compound, symmetry, case, method, remark, result, experiment
RhAuO2 (10-10), P6_3/mmc, 5.3 Å slab, r²SCAN, -, CBM depth below vacuum 4.91 eV, -
Al3CuCo2, P4/mmm, -, BLYP, doubtful: it includes the strain energy of another functional's geometry, ΔHf -0.44 eV per atom, -
Gd2Ti2O7, Fd-3m, -, r²SCAN, -, maximum spin magnetic moment on a single atom 6.896 Bohr magnetons, "ordered moment 7 μB (pyrochlore, polycrystal, for Gd, 0.8 K, on the ordered three quarters of Gd spins, intermediate phase, 160Gd-enriched, polarised neutron diffraction)"
Cd5S2SeTe2, Cm, "(010) surface, 6.5 Å film", HSE, -, mean NN distance 2.569 Å; z_max − z_min of the slab's atomic positions 5.037 Å; minimum interatomic distance 2.469 Å, -
HgCd4O5 (100), C2/m, 19.3 Å slab, r²SCAN, -, surface energy 1.52 J/m^2, -
GaNiSc2 (110), P4/mmm, 6.8 Å slab, r²SCAN, -, vacuum work function 3.85 eV, -
InCu3BaS4, Ama2, -, HSE, -, calculated largest gap near EF 2.032 eV; calculated E_LUMO − E_HOMO 2.032 eV, band gap 2.02 eV (UV-vis diffuse reflectance)
Ir7Si, Fm-3m, -, optB88-vdW, -, electronic density of states near the Fermi level (within about 0.4 eV) 0.826 states/eV per atom, -
CoCu, P4/nmm, -, GGA-PBEsol, -, bulk modulus 191 GPa, -
Sn4HfS3Se7, P3m1, "neutral V_Se center (site 7 of 7), 45-atom supercell, elemental reference states", rVV10, -, defect formation enthalpy ΔHf 0.94 eV, -
CaYS2, -, "(110) film, about 11 Å thick ({100} on the underlying cubic axes), with Sr for the outermost Ca", GGA-PBEsol, -, electronic density of states near the Fermi level (within about 0.2 eV) 0.292 states/eV per atom, -
Ga3In5Te4Se4, Pm, "Br_Te center (site 4 of 4), substitution level 1/8", HSE06+D3(BJ), doubtful, calculated largest gap near EF 0.638 eV; net spin magnetic moment per cell 0.000 Bohr magnetons; maximum spin magnetic moment on a single atom 0.000 Bohr magnetons, -
GaZn3Ca, I4mm, "Sn_Ga center, substitution level 1/5", SOGGA, doubtful: it includes the strain energy of another functional's geometry, substitutional energy -0.04 eV, -
AlGa4N4P, Imm2, "neutral V_P center, 50-atom host supercell", r²SCAN, -, average outward relaxation of the first-neighbor shell around the defect -0.192 Å; max. displacement of host atoms 0.420 Å, -
Ni5AlAs, P4/mmm, -, r²SCAN, -, electronic density of states near the Fermi level (within about 0.4 eV) 0.363 states/eV per atom, -
Rh4ZrY3, P4/mmm, "Sr_Y center (14-fold site), substitution level 1/12", mBEEF, -, electronic density of states near the Fermi level (within about 0.4 eV) 0.524 states/eV per atom, -
Bi3LiO4At2, Amm2, -, HISS, -, calculated bandgap energy 2.06 eV, -
InGa4Bi, -, "(11-20) film, about 7 Å thick", GGA-PBEsol, -, unit-cell parameter a 6.630 Å; lattice parameter b 8.287 Å; mean NN distance 2.855 Å; out-of-plane distance between the outermost atoms 4.969 Å, -
TaSnSSe3, P3m1, "I substituting for S, 1 in 4", r2SCAN-L, "doubtful: the average over energy may be far from the value at the Fermi level itself, and can even change the other way", electronic density of states near the Fermi level (within about 0.4 eV) 0.286 states/eV per atom, -
Re2Lu (10-10), P6_3/mmc, 13.8 Å slab, r²SCAN, -, electronic density of states near the Fermi level (within about 0.2 eV) 0.681 states/eV per atom, -
NbRuO4, P-42_1m, "F_O center (next to 1 Nb and 2 Ru), substitution level 1/16", r²SCAN, -, unit-cell parameter a 4.817 Å; lattice constant c 5.802 Å; mean distance between the dopant and its 3 nearest neighbours 2.112 Å; change in average atomic volume 1.331 %, -
NiTeO4, Imma, -, HSE, not the ground state, ΔHf -0.99 eV per atom, -
NiPdCo2 (11-20), P-6m2, 3.8 Å slab, HISS, "doubtful: the cells may be in different spin or electronic states, so their differences needn't come from the stated change", vacuum work function 4.40 eV, -
MgPd2Cu, P4/mmm, "Zn substituting for Pd, 1 in 16", GGA-PBEsol, -, substitutional energy 0.12 eV, -